## MoSi2-type Ti$_2$Pd (I4/mmm)
vdW-DF-cx results
electronic DOS in a window of about ±0.2 eV centered on the Fermi energy: 0.626 states/eV per atom
average electron speed at the Fermi level: 4.203 10⁵ m/s

## ZrGaTl$_2$ (I4/mmm)
DFT (r2SCAN) results
remark: without LO-TO splitting
ω$_{max}$(Γ): 164 cm-1

## Zn4S2SeTe (R3m)
Stillinger-Weber (force field) results
mean atomic volume: 22.9 Å³/atom

## rhombohedral graphite (C) (R-3m), -2.4% biaxial strain in the (0001) plane
vdW-DF3-opt2 results
mean atomic volume: 8.2 Å³/atom
measured: unstrained C (R-3m): volume = 8.74 Å³/atom (diffraction)